First-principles data

CaI2 (calcium diiodide), ultrathin sheet
functional: PBE+D3(BJ)
hole mass (harmonic mean over directions): 0.599 m_e

CdMgTe3Zn [P3m1]
functional: PBE
electron effective mass: 0.10 m_e

K2MnF6 (dipotassium hexafluoromanganate) [Fm-3m]
functional: PBEsol
magnetic moment: 0.33 μB/atom

ordered Hf0.5Zr0.5O2 [Pc], under an applied pressure of 7.5 GPa
functional: PBEsol
change in volume: -4.586 %

Cl8SbTa [P2]
functional: PET-OMAD-S+D3(BJ) (machine-learned potential)
volume: 26.7 Å³/atom

Ga2SeS [P63mc], -2% uniaxial strain along [1-100]
functional: SevenNet-l3i5+D3(BJ) (machine-learned potential)
volume: 22.9 Å³/atom

C8PbSi7 [P3m1], under an applied pressure of 20 GPa
functional: GFN1-xTB (tight binding)
remark: without LO-TO splitting
highest zone-center phonon: 995 cm-1

CdMgSSe [P3m1], biaxially strained by +1.2% in the (10-10) plane
functional: PET-OMAD-S (machine-learned potential)
energy relative to the unstrained cell: 1.536 meV/atom
mean in-plane stress, positive in tension: 0.822 GPa

ZnS [P3m1], -2.4% uniaxial strain along [0001]
functional: PBEsol
lattice constant a: 3.812 Å
lattice constant c: 30.20 Å
density: 4.256 g/cm³
mean distance to the nearest neighbour: 2.301 Å
shortest distance from Zn to its first shell of neighbours: 2.300 Å
longest distance from Zn to its first shell of neighbours: 2.318 Å
experiment: unstrained ZnS (phase not stated): density 4.04 g/cm³

IrNiPt2Si4 [Pm], biaxially strained by -3% in the (100) plane
functional: PBE
density of states within about 0.2 eV of the Fermi level: 0.241 states/eV per atom

I6NiSn [R3]
functional: mBJ
magnetic moment: 0.25 μB/atom

BC3Ti6 [Amm2]
functional: r²SCAN
formation energy: -0.61 eV/atom

L12 Ni3Fe [Pm-3m]
functional: EAM (force field)
remark: without LO-TO splitting
highest zone-center phonon: 311 cm-1

PbWO4 (lead tungsten oxide) [I41/amd]
functional: PBE
volume: 18.0 Å³/atom
experiment: PbWO4 (I41/a): volume 14.81 Å³/atom (290 K, diffraction)

HgZn2PBi [P4mm]
functional: LDA
remark: doubtful
density of states within about 0.2 eV of the Fermi level: 0.302 states/eV per atom

Cu2ZnSnS4 [I-42m]
functional: PBE
remark: doubtful: it includes the strain energy of another functional's geometry
energy relative to the I-4 structure: 2.77 meV/atom